Calculated properties

double perovskite Ba2ZnMoO6 (-2.25% biaxial strain in the (001) plane) was studied in PBEsol (remark: doubtful), where its hole mass (harmonic mean over directions) equals 0.721 m_e. ordered CdS0.6Se0.4 (space group R3m) was studied in LDA, where its hole mass (harmonic mean over directions) equals 0.175 m_e. Sr2TiSnO6 (space group I4/m) was studied in LDA (remark: doubtful), where its hole mass (harmonic mean over directions) equals 1.780 m_e. YSc2In2N5 (space group Immm) was studied in PBE, where its hole mass (harmonic mean over directions) equals 0.427 m_e. Within r²SCAN, CaBaHfZrO6 (space group Pm) (+1% uniaxial strain along [100]) (remark: doubtful) is found to have a hole mass (harmonic mean over directions) of 2.086 m_e. Within PBE, MgZnO2 (space group P3m1) (+1% biaxial strain in the (10-10) plane) (remark: doubtful) is found to have a hole mass (harmonic mean over directions) of 0.762 m_e. Cu4AlGa3O8 (space group P-3m1) was studied in PBEsol+U (remark: doubtful), where its hole mass (harmonic mean over directions) equals 2.829 m_e. K2SbNbO6 (space group Pmm2) was studied in PBEsol (remark: doubtful), where its hole mass (harmonic mean over directions) equals 1.176 m_e. InGaSTe (space group Pmn21) (+3% uniaxial strain along [100]) was studied in PBEsol, where its hole mass (harmonic mean over directions) equals 0.414 m_e, its energy relative to the unstrained cell equals 3.933 meV/atom and its uniaxial stress, positive in tension equals 1.698 GPa. Within PBEsol, Ba3Si6N2O12 (space group P-3) (+2% uniaxial strain along [1-100], other dimensions held) (remark: doubtful) is found to have a hole mass (harmonic mean over directions) of 1.842 m_e. In2YAl3N6 (space group Cm) (-0.5% biaxial strain in the (001) plane) was studied in PBEsol, where its hole mass (harmonic mean over directions) equals 1.323 m_e, its energy relative to the unstrained cell equals 0.572 meV/atom and its mean in-plane stress, positive in tension equals -1.303 GPa. Within optB88-vdW, BaSrTi2O6 (space group P4mm) (+3% biaxial strain in the (001) plane, other dimensions held) is found to have a hole mass (harmonic mean over directions) of 1.235 m_e, an energy relative to the unstrained cell of 25.93 meV/atom and a mean in-plane stress, positive in tension of 10.10 GPa. ScAlO3 (space group C2/m) (on the lattice of ScGaO3) was studied in PBEsol (remark: doubtful), where its hole mass (harmonic mean over directions) equals 2.381 m_e. Within PBE, ordered Ga0.5Al0.5P (space group Pmc2_1) (+1.12% shear strain between [010] and [001]) is found to have a hole mass (harmonic mean over directions) of 0.340 m_e, an energy relative to the unstrained cell of 0.324 meV/atom and a shear stress of 0.442 GPa. La2GaAlS6 (space group C2/m) was studied in PBE, where its hole mass (harmonic mean over directions) equals 0.507 m_e. Within PBE+D3(BJ), Cs2NaAlCl6 (space group Fm-3m) (-3% biaxial strain in the (001) plane) (remark: doubtful) is found to have a hole mass (harmonic mean over directions) of 1.486 m_e. BiFeO3 (space group R3m) was studied in PBE, where its hole mass (harmonic mean over directions) equals 1.327 m_e and its largest spin moment on one atom equals 3.709 μB. Experiment gives BiFeO3 (R3c) an ordered moment of 3.9 μB (for Fe, give or take 0.2, including the spin that spreads onto neighbouring oxygen, at 5 K, by inelastic neutron scattering, on a single crystal). Within r2SCAN+D3(BJ), ordered AlSe0.75S0.25 (space group P3m1) (on the lattice of Ga4Se3S) is found to have a hole mass (harmonic mean over directions) of 0.490 m_e. wurtzite MgO (at 3 GPa) was studied in PBEsol, where its hole mass (harmonic mean over directions) equals 0.844 m_e. Within PBEsol, SiO2 (space group Pccn) (+2% biaxial strain in the (100) plane) is found to have a hole mass (harmonic mean over directions) of 2.565 m_e, an energy relative to the unstrained cell of 6.435 meV/atom and a mean in-plane stress, positive in tension of 3.853 GPa. Within r²SCAN, a 2D slab of PbGeO2 is found to have a hole mass (harmonic mean over directions) of 1.832 m_e. GaAlS3 (space group Cm) was studied in PBE (remark: doubtful), where its hole mass (harmonic mean over directions) equals 1.072 m_e. Within WC, BiCl3 (space group P6_3/m) is found to have a hole mass (harmonic mean over directions) of 1.813 m_e. K3NaTe2O8 (space group P-3m1) was studied in PBEsol (remark: doubtful), where its hole mass (harmonic mean over directions) equals 2.968 m_e.